Simulation summary

DFT (r2SCAN) gives Co3Ni (P4/mmm) an atomic volume of 10.7 Å³ per atom.

r²SCAN+D4 predicts that indium monosulfide (Pnnm) has an atomic volume of 24.1 Å³ per atom. When it is measured, the volume is 23.29 Å³/atom (diffraction).

SevenNet-l3i5 (machine-learned potential) gives CaRu2SiGe (I4mm) an atomic volume of 17.9 Å³ per atom.

hybrid DFT (HSE06) predicts that magnesium selenide (P4_2/mnm) has an atomic volume of 27.4 Å³ per atom.

PET-OMat-S (machine-learned potential) gives Fe2Pd3Au (Cmmm) an atomic volume of 14.8 Å³ per atom.

hybrid DFT (HSE06) gives Th2SnPbS6 (Pm) (1 + 1 superlattice) an atomic volume of 25.3 Å³ per atom.

DFT-PBEsol predicts that LaPtGaN (P4/nmm) has an atomic volume of 17.2 Å³ per atom.

PET-OMAD-S (machine-learned potential) predicts that InAg3Sb (Pmmn) has an atomic volume of 20.1 Å³ per atom.

r²SCAN+rVV10 gives Hg3S2Se (Cc) an atomic volume of 26.9 Å³ per atom.

PET-OMAD-S (machine-learned potential) predicts that YGaGe (P2/c) ((2+2) SL) has an atomic volume of 21.1 Å³ per atom.

DFT-PBEsol predicts that Hf2CoPt (P21/m) has an atomic volume of 16.8 Å³ per atom.

PET-OMat-S (machine-learned potential) gives Ca2Pd2Al2SiGe (Pm) ((1+1) SL) an atomic volume of 20.9 Å³ per atom.

DFT (r2SCAN) gives InSn (P-6m2) ((1+1) SL) an atomic volume of 26.7 Å³ per atom.

DFT-PBEsol gives Fe3Co3Pt2 (Pmm2) (1 + 1 superlattice) an atomic volume of 12.0 Å³ per atom.

DFT (r2SCAN) gives FrCsPtH2 (P4/nmm) ((4+4) SL) an atomic volume of 27.1 Å³ per atom.

hybrid DFT (HSE06) gives Pd6SeS (Amm2) (1 + 1 superlattice) an atomic volume of 16.1 Å³ per atom.

DFT (r2SCAN) gives HfFeZn2Ag2 (P-4m2) ((2+2) SL) an atomic volume of 16.3 Å³ per atom.

PET-MAD-S 1.6+D3(BJ) (machine-learned potential) gives Zn2Cd2SSeTe2 (P-4) ((2+2) SL) an atomic volume of 27.1 Å³ per atom.

DFT (r2SCAN) gives BaSrCu2Si4 (Amm2) ((1+1) SL) an atomic volume of 20.3 Å³ per atom.

DFT-PBEsol gives GdLuTi4Ir4 (P4/mmm) ((1+1) SL) an atomic volume of 18.7 Å³ per atom.

DFT-PBEsol gives HgBiAs (R3m) an atomic volume of 27.3 Å³ per atom.

DFT-PBEsol gives ZrTiMn2Co2 (P-4m2) ((2+2) SL) an atomic volume of 12.8 Å³ per atom.

SCAN+rVV10 predicts that CsZnAs (P6_3/mmc) has an atomic volume of 30.1 Å³ per atom.

DFT (r2SCAN) predicts that Zr4CN2 (I-4m2) has an atomic volume of 14.2 Å³ per atom.